Computed values

[PBE+U] Eu5Ir3Pb2 (No. 199): net magnetization = 3.57 Bohr magnetons per atom
[HSE06@PBE] In4Te2SeS (No. 156), +1.5% equibiaxial strain in (0001): calculated direct gap E_g,dir = 0.291 eV
[HSE06@PBE] ordered RuGe0.5Si0.5 (No. 4), ε_[010] = -1.6%, uniaxial (remark: doubtful: the step to a band edge, which was taken from another method's bands, may not hold here): calculated band gap = 0.17 eV [experimental value: unstrained RuGe0.5Si0.5 (alloy, P213): band gap 0.2 eV (electrical transport)]
[DFT (PBEsol)] BaSrZr2O6 (No. 25), ε_[001] = +3%, uniaxial (remark: doubtful): hole effective mass (harmonic mean over directions) = 2.231 mₑ
[r2SCAN meta-GGA] In4P2AsSb (No. 6), ε_[001] = -0.75%, uniaxial: mean atomic volume = 28.6 Å³/atom
[DFT (PBEsol)] cubic perovskite calcium titanium trioxide: mean atomic volume = 11.4 Å³/atom [experimental value: CaTiO3 (Pnma): volume 11.17 Å³/atom (298 K, diffraction)]
[PET-MAD-S 1.6 (machine-learned potential)] NaY2ScS4 (C2/m), -1.5% uniaxial strain along [010]: mean atomic volume = 20.4 Å³/atom
[r2SCAN+rVV10] WSSe (No. 164): mean atomic volume = 19.6 Å³/atom
[PBE0@PBE] BaCaHfZrO6 (I-4), +1% biaxial strain in the (100) plane: calculated band gap = 6.32 eV
[r2SCAN meta-GGA] La2YScO6 (No. 38), at 10 gigapascals (remark: doubtful): hole effective mass (harmonic mean over directions) = 1.196 mₑ
[PET-OMat-S (machine-learned potential)] SnGe (P63mc), at 0.5 GPa: mean atomic volume = 29.7 Å³/atom
[DFT (PBEsol)] GaAl2PAs2 (No. 156), at 0.5 gigapascals: ε(0) = 12.3
[PBE0] cubic perovskite PbSnO3 (Pm-3m): calculated band gap = 3.39 eV [experimental value: PbSnO3 (Fd-3m): band gap 2.8 eV (powder, UV-vis diffuse reflectance)]
[DFT (PBE)] ScIn2AlO6 (No. 146), ε_[0001] = +2%, uniaxial: electron effective mass = 0.31 mₑ
[r2SCAN+rVV10] SiSbAsO7 (No. 173): calculated direct gap E_g,dir = 2.978 eV
[DFT (PBEsol)] Y2Sc3N5 (No. 12), ε_[100] = -0.8%, uniaxial: mean atomic volume = 12.4 Å³/atom
[SevenNet-0 (machine-learned potential)] Sr3HfTi2O9 (P4/mmm), at 12 GPa: mean atomic volume = 12.2 Å³/atom
[PET-OMAD-S (machine-learned potential)] HfMoFe2Sb2 (No. 160): mean atomic volume = 17.2 Å³/atom
[DFT (PBE)] GaInPSb (No. 160) (remark: without LO-TO splitting): highest phonon wavenumber at q = 0 (without LO–TO splitting) = 320 1/cm
[DFT (PBE)] PtRu3 (R-3m): electronic DOS in a window of about ±0.2 eV centered on the Fermi energy = 1.005 states/eV per atom, mean Fermi velocity ⟨v_F⟩ = 5.157 10⁵ m/s
[r2SCAN meta-GGA] LuSiGeNbO8 (No. 119): enthalpy of formation = -2.88 eV per atom
[WC] ordered Cd0.8Mg0.2Se (No. 119) (remark: doubtful: it includes the strain energy of another functional's geometry): enthalpy of formation = -0.71 eV per atom
[DFT (PBE)] TaRuIrCo (No. 47), ε_[010] = +3.6%, uniaxial: mean atomic volume = 14.2 Å³/atom
[DFT (PBEsol)] ZrMn6Al3As3 (No. 187), +1.5% equibiaxial strain in (0001): net magnetization = 0.91 Bohr magnetons per atom
[MACE-MPA-0 (machine-learned potential)] LiAg2Al (No. 123) (remark: without LO-TO splitting): highest phonon wavenumber at q = 0 (without LO–TO splitting) = 331 1/cm
[r2SCAN+rVV10] Pb2Sn2TeSSe2 (No. 123), +0.75% equibiaxial strain in (100): mean atomic volume = 28.9 Å³/atom
[r2SCAN meta-GGA] LaNi2Ge2 (No. 139) (remark: without LO-TO splitting): highest phonon wavenumber at q = 0 (without LO–TO splitting) = 235 1/cm
[r2SCAN meta-GGA] Rh2O3(III)-type diindium trioxide, [100], [001] shear strain component = +2.25%: energy difference ΔE with respect to the unstrained lattice = 1.586 meV atom⁻¹, stress in shear = 1.802 GPa
[DFT (PBEsol)] HgZn2S2Se (No. 156): elastic tensor component C13 = 45.60 GPa, elastic tensor component C33 = 120.9 GPa, elastic tensor component C44 = 21.75 GPa
[rigid-ion Morse (force field)] eskolaite (chromium sesquioxide): mean atomic volume = 9.8 Å³/atom [experimental value: volume 9.64 Å³/atom (diffraction)]
[DFT (PBEsol)] NaLiNb2O6 (No. 146), -3.6% equibiaxial strain in (0001): lattice parameter a = 5.143 angstrom, unit cell dimension c = 14.15 angstrom, ρ_calc = 4.790 g/cm^3, mean distance to the closest neighbouring atom = 1.928 angstrom, minimum distance from Nb to its nearest neighbors = 1.869 angstrom, largest Nb–ligand distance in the first coordination shell = 2.104 angstrom
[DFT (PBE)] LaCuCoSn2 (No. 129): enthalpy of formation = -0.42 eV per atom